Calculated properties

ordered WS0.5Se1.5 [P3m1], under uniaxial strain of +1% in the [1-100] direction; GFN1-xTB (tight binding); cell volume per atom 18.5 Å³ per atom
tantalum(IV) carbide [F-43m]; AM05; cell volume per atom 13.7 Å³ per atom; vs expt.: TaC (Fm-3m): volume 11.04 Å³/atom (diffraction)